Calculated properties

Task: estimate the SevenNet-l3i5 (machine-learned potential) result for rhombohedral MnHfO₃ (R3c) (-0.75% biaxial strain in the (0001) plane).
Answer: average volume per atom 12 Å³ per atom

Task: estimate the PBE+D3(BJ) result for monoclinic HfCl₄ (P2/c).
Answer: average volume per atom 27 Å³ per atom
Experimentally, HfCl4 (P2/c) has a volume of 27.35 Å³/atom (diffraction).

Q: What does PBEsol give for monoclinic K₂TeCl₆?
A: The average volume per atom is 29 Å³ per atom.
Measurements on K2TeCl6 (Fm-3m) find a volume of 28.96 Å³/atom (diffraction).

Task: estimate the r2SCAN result for SiTi (Fm-3m) (-1.5% biaxial strain in the (001) plane).
Answer: average volume per atom 16 Å³ per atom

Q: What does PBEsol give for monoclinic Ag₅CuSn₂ (P2₁/m) (+1.2% uniaxial strain along [001])?
A: The average volume per atom is 18 Å³ per atom.

Q: What does PET-OMat-S (machine-learned potential) give for tetragonal ScNbO₄ (P-4m2) (at 6 GPa)?
A: The average volume per atom is 11 Å³ per atom.

Task: estimate the PBE result for rhombohedral MgB₂HfO₆ (R-3).
Answer: average volume per atom 10 Å³ per atom

Q: What does PBEsol give for ZrTi2PdSi4 (Pm) (+1% biaxial strain in the (010) plane)?
A: The average volume per atom is 15 Å³ per atom.

Task: estimate the MACE-MPA-0 (machine-learned potential) result for CoCuSi2 (Pmc21) (-1% biaxial strain in the (001) plane).
Answer: average volume per atom 12 Å³ per atom

Q: What does LDA give for trigonal ordered InP₀.₅Sb₀.₅ (P3m1) (at 2 GPa)?
A: The average volume per atom is 28 Å³ per atom.

Task: estimate the PBEsol result for InGa2N3 (I-4m2) (+2% uniaxial strain along [001]).
Answer: average volume per atom 13 Å³ per atom

Task: estimate the PET-OMAD-S (machine-learned potential) result for SrFI (P4/nmm) (remark: doubtful: it relaxed to a cell whose proportions differ from the given one's by over 8%).
Answer: average volume per atom 26 Å³ per atom